| crystal | space group | system | method | remark | result | measured |
|---|---|---|---|---|---|---|
| Cu2 Hg1 S2 Se1 Si1 Te1 | P1 | -4.5% biaxial strain in the (001) plane | DFT-LDA | - | calculated smallest direct gap 0.405 eV | - |
| Ge4 Nd1 Rh6 | P-6m2 | at 8 GPa | DFT (r2SCAN) | - | reflectance at 589 nm 52.93 %; optical constant n at 589 nm 3.447; imaginary refractive index (589 nm) 3.085; optical constant n at 193 nm 1.871; imaginary refractive index (193 nm) 1.948 | - |
| Mn3 Nb2 Ti1 | P4/mmm | +1.2% uniaxial strain along [001] | PBEsol+DMFT | - | largest long-lived d-shell local moment in the paramagnetic state 0.239 Bohr magnetons; instantaneous d-shell moment (maximum over sites) 1.897 Bohr magnetons; effective mass enhancement 1.369 | - |
| Bi2 O4 Sr1 | C2/m | -3% biaxial strain in the (100) plane | r²SCAN+D3(BJ) | - | average volume per atom 17.2 Å³/atom | - |
| Pb3SnS4 | C2/c | - | N12 | - | calculated smallest direct gap 0.365 eV | - |
| C1 Zr3 | P6_322 | - | SevenNet-0 (machine-learned potential) | - | wavenumber of the lowest-lying optical phonon at the Brillouin zone centre (negative if imaginary) 78.29 1/cm | - |
| Fe1 Ir4 La2 Si3 | P-4m2 | - | hybrid DFT (HSE06) | not the ground state | density of electronic states g(E) within roughly 0.2 eV on either side of the Fermi level 0.413 states/eV per atom; spin polarization near E_F -15.72 %; maximum local spin moment 3.290 Bohr magnetons | - |
| Al1 Na1 Ni2 Se4 | I-42m | - | PET-OMat-S (machine-learned potential) | - | Hill shear modulus 15.85 GPa; Young's modulus (Voigt–Reuss–Hill average) 43.04 GPa; elastic stiffness coefficient c11 103.6 GPa; elastic stiffness coefficient c12 64.23 GPa; elastic stiffness coefficient c13 39.42 GPa; elastic stiffness coefficient c33 41.45 GPa | - |
| ordered Hf2In0.5Ga0.5N | P-6m2 | - | DFT (r2SCAN) | - | ΔH_f -1.23 eV atom⁻¹ | - |
| SbNO2F6 | Cmmm | at 8 GPa | HSE06+D3 | - | calculated VBM–CBM gap 6.25 eV | - |
| F2 Pd1 | Fm-3m | - | DFT (r2SCAN) | - | density of electronic states g(E) within roughly 0.2 eV on either side of the Fermi level 1.873 states/eV per atom; mean magnitude of the group velocity on the Fermi surface 1.658 10⁵ m/s; total energy with respect to the rutile-type structure 244.8 meV/atom | - |
| C1 Cl6 Se1 Sr6 | P4/mmm | - | WC | without LO-TO splitting | top zone-centre optical mode 452 1/cm | - |
| FePSe4 | C2/m | - | r²SCAN+rVV10 | - | average volume per atom 20.4 Å³/atom | - |
| ordered Ta0.5Nb0.5As0.5P0.5 | Cm | +1.5% shear strain between [100] and [010] | SevenNet-0 (machine-learned potential) | - | energy difference ΔE with respect to the unstrained lattice 0.715 meV/atom; σ_shear 0.900 GPa | - |
| ordered La2PtPdAs1.5P0.5 | Pmm2 | - | DFT (PBEsol) | - | average volume per atom 21.5 Å³/atom | - |
| Br2 Cl4 Se1 Tl2 | I4/mmm | - | TM | - | conduction-band effective mass 0.54 m_e | - |
| Nb1 S1 Se5 Sn2 | P3m1 | at 6 GPa | r²SCAN+D3(BJ) | - | lattice constant a 3.614 angstrom; lattice parameter c 17.10 angstrom; density 6.499 g cm⁻³; ⟨d_NN⟩ 2.608 angstrom; shortest Nb nearest-neighbour distance 2.605 angstrom; maximum first-shell bond length around niobium 2.607 angstrom | - |
| Br2 Pb1 | R-3m | - | DFT (r2SCAN) | doubtful | harmonic average of the effective mass of holes over crystal directions 1.185 m_e | - |
| Al1 Be1 Ir1 Zr1 | P4_2/mmc | - | DFT (PBEsol) | - | reflectance at 589 nm 52.93 %; optical constant n at 589 nm 3.916; imaginary refractive index (589 nm) 3.018; optical constant n at 193 nm 1.700; imaginary refractive index (193 nm) 2.653 | - |
| In4NSb3 | I222 | at 4 GPa | DFT (r2SCAN) | - | average volume per atom 22.9 Å³/atom | - |
| CsCl-type ScRu | - | - | WC | - | average volume per atom 16.0 Å³/atom | volume 16.43 Å³/atom (diffraction) |
| S4 Sc3 | C2/m | - | PET-OMat-S (machine-learned potential) | - | average volume per atom 20.3 Å³/atom | - |
| ordered TaW0.5Mo2.5 | I4/mmm | - | DFT (r2SCAN) | - | density 13.16 g cm⁻³; ⟨d_NN⟩ 2.748 angstrom; lattice constant a 4.501 angstrom; lattice parameter c 12.77 angstrom; average of the 8 shortest interatomic distances from the W site 2.739 angstrom | - |
| C6H8N2 | P2_1/c | at 6 GPa | HSE06+D3(BJ) | - | calculated smallest direct gap 3.789 eV | - |
| Au2 Ga1 Zn1 | P6_3/mmc | - | LDA (VWN) | - | density of electronic states g(E) within roughly 0.2 eV on either side of the Fermi level 0.196 states/eV per atom | - |
| L12 Fe3Ge | - | +3% biaxial strain in the (001) plane | DFT (PBEsol) | - | density of electronic states g(E) within roughly 0.2 eV on either side of the Fermi level 0.803 states/eV per atom; mean magnitude of the group velocity on the Fermi surface 2.312 10⁵ m/s; spin polarization near E_F -63.76 %; maximum local spin moment 2.299 Bohr magnetons; energy difference ΔE with respect to the unstrained lattice 7.078 meV/atom; average in-plane stress (tensile positive) 2.597 GPa | unstrained Fe3Ge (Pm-3m): ordered moment 2.2 μB (for Fe, magnetization and Mossbauer spectroscopy) |
| Cd5 Fe1 Zr6 | Immm | at 2 GPa | DFT (PBEsol) | - | density of electronic states g(E) within roughly 0.4 eV on either side of the Fermi level 0.776 states/eV per atom | - |
| Bi1 Cl6 Ga1 | R-3 | - | LMBJ | - | calculated smallest direct gap 3.765 eV | - |
| Au1 Cu4 U1 | F-43m | +0.8% uniaxial strain along [001] | DFT-LDA | not the ground state | density of electronic states g(E) within roughly 0.2 eV on either side of the Fermi level 1.990 states/eV per atom; spin polarization near E_F 84.78 %; maximum local spin moment 1.253 Bohr magnetons | - |
| ordered Mg0.5Cd0.25Zn0.25Te | Cm | -1% uniaxial strain along [001] | GLLB-SC | - | conduction-band effective mass 0.18 m_e | - |
| As3 Co4 Eu1 | P4/mmm | - | hybrid DFT (HSE06) | - | calculated VBM–CBM gap 0.00 eV | - |
| ordered BaMg2Si1.5Ge0.5O7 | Pm | - | DFT (PBEsol) | - | calculated smallest direct gap 4.177 eV | - |